Calculations on Li2CdSiS4 (space group Pmn21) (at 600 K) with DFT (r2SCAN) yield a median free path (heat carriers) of 67 nm, a median speed (heat carriers) of 2.2 km/s and a median lifetime (heat carriers) of 20 ps.
Calculations on rhodochrosite (MnCO3) (space group R-3c) (at 300 K) with r2SCAN+U yield a lattice thermal conductivity of 6.7 W/(m K), an isotopically pure lattice thermal conductivity of 6.7 W/(m K), a lattice thermal conductivity in 100 nm grains of 5.2 W/(m K), a lattice thermal diffusivity of 2.6 mm²/s, an isochoric heat capacity of 2.54 MJ/(m³ K) and a heat capacity weighted anharmonic linewidth percent of frequency of 1.7. Experimentally, it has a thermal conductivity of 3.85 W/(m K) (polycrystal, 97% dense, 304 K, measured on a machined disk).